DFT results

In2Si2S3O3 (P1) (under uniaxial strain of +2% in the [001] direction, other dimensions fixed) was studied in GGA-PBEsol, where its energy relative to the unstrained cell equals 2.355 meV/atom and its uniaxial stress, positive in tension equals 2.179 GPa.

Within r²SCAN, TiPdGe (F-43m) (+1.5% biaxial strain in the (110) plane) is found to have an energy relative to the unstrained cell of 5.614 meV/atom and a mean in-plane stress, positive in tension of 3.502 GPa.

Within r²SCAN+D3(BJ), Ag2TeBr6 (R-3) (lattice fixed to that of Ag2TeCl6) is found to have a theoretical smallest direct gap of 2.069 eV.

CsCd2 (Imma) was studied in GGA-PBEsol, where its theoretical band gap equals 0.0 eV.

Within HSE, La2GaSe (R-3m) (remark: doubtful) is found to have a mean Fermi velocity of 5.778 10⁵ m/s.

lutetium nickel borocarbide (LuNi2B2C) (I4/mmm) (+1% strain applied along the [001] axis) was studied in GGA-PBEsol, where its phonon-limited resistivity at 300 K equals 39 μΩ cm. Experimentally, unstrained LuNi2B2C (I4/mmm) has a resistivity of 36 μΩ cm (single crystal, 300 K, dc transport).

Within GGA-PBEsol, AuSnSb (Pmn21) is found to have a phonon-limited resistivity at 300 K of 21 μΩ cm.

TaW5 (Cmmm) (-3.6% strain applied along the [001] axis) was studied in r²SCAN, where its lowest optical phonon at the zone centre (negative if imaginary) equals 144.8 cm⁻¹.

Within rVV10, YInSb2S8 (C2/m) is found to have a volume of 24 Å³ per atom.

Ca3SnSe4 (P4/mmm) (P = 2 GPa) was studied in AM05, where its volume equals 25 Å³ per atom.

Within r²SCAN, Ba4SrAu2S7O (Cm) (+3% isotropic strain within the (100) plane) is found to have a lowest optical phonon at the zone centre (negative if imaginary) of 44.54 cm⁻¹.

Within HSE, CdSnAsSb (R3m) (+3% strain applied along the [0001] axis) is found to have a volume of 32 Å³ per atom.

Within HSE, KLu2NbO6 (R3) (remark: without LO-TO splitting) is found to have a highest zone-center phonon of 712 cm⁻¹.

Within DFT-LDA, PtIn (P63/mmc) is found to have a density of states within about 0.2 eV of the Fermi level of 0.319 states/eV per atom and a mean Fermi velocity of 8.978 10⁵ m/s.

Ga2InSb2 (P-3m1) was studied in DFT-LDA, where its density of states within about 0.2 eV of the Fermi level equals 0.381 states/eV per atom.

Within r²SCAN, AgCuBi (I4mm) (lattice fixed to that of AgCuIn) (remark: doubtful: it relaxed to a cell whose proportions differ from the given one's by over 8%) is found to have a theoretical band gap of 0.0 eV.

Ga5NPAs3 (Cm) was studied in HSE, where its theoretical band gap equals 0.6 eV.

Within HSE12+SOC, BaSr3Bi2O (Immm) is found to have a hole mass (harmonic mean over directions) of 0.174 m_e, a shear modulus (Hill average) of 24.81 GPa, a Young's modulus (Hill average) of 61.44 GPa, a highest zone-centre vibration of the computed cell of 279.3 cm⁻¹, a Poisson's ratio (Hill average) of 0.238 and a longitudinal speed of sound in a polycrystal of 3.482 km/s.

Within HSE, Ru2Pt (R32) is found to have a theoretical band gap of 0.0 eV.

Within PET-OMAD-S (machine-learned potential), YAgSi (P6_3mc) is found to have a lowest optical phonon at the zone centre (negative if imaginary) of 84.78 cm⁻¹.

Within HSE, MgHgPb2P4 (I-4) is found to have a theoretical band gap of 0.3 eV.

SrCa2Se3 (P-3m1) was studied in DD-RSH-CAM, where its theoretical band gap equals 3.5 eV.

Within GGA-PBEsol, Mg2ZnO3 (C2/m) is found to have a formation energy of -2.3 eV per atom.

Within DFT-LDA, RuRhCdSn (F-43m) is found to have a density of states within about 0.2 eV of the Fermi level of 0.361 states/eV per atom and a mean Fermi velocity of 6.423 10⁵ m/s.

Within r²SCAN, Sc2SeO (R-3m) is found to have a formation energy of -2.3 eV per atom.

Within GGA-PBEsol, Ga3PAs2 (I-4m2) (+1.2% isotropic strain within the (001) plane) is found to have a volume of 22 Å³ per atom.

ZnAl3 (C2/m) was studied in PET-MAD-S 1.6 (machine-learned potential), where its volume equals 16 Å³ per atom.

Ag5Cu3 (P4/mmm) (-1.5% strain applied along the [110] axis) was studied in r²SCAN, where its lowest optical phonon at the zone centre (negative if imaginary) equals 47.20 cm⁻¹.

In3AlGa2P6 (C2/m) was studied in r²SCAN (remark: doubtful: the cell and its end members may not have kept one structure), where its energy of mixing from InAlP2 and InGaP2 in the R-3m structure equals 1.206 meV/atom.

Within r²SCAN, CsKGa2Pb2 (P4mm) (remark: doubtful) is found to have a density of states within about 0.2 eV of the Fermi level of 0.248 states/eV per atom.

NaNbS2 (P-6m2) was studied in GGA-PBEsol, where its formation energy equals -1.3 eV per atom.

Within MEAM (force field), rocksalt columbium carbide (Fm-3m) (+1% isotropic strain within the (110) plane) is found to have a volume of 12 Å³ per atom. In the lab, unstrained NbC (Fm-3m) shows a volume of 11.16 Å³/atom (diffraction).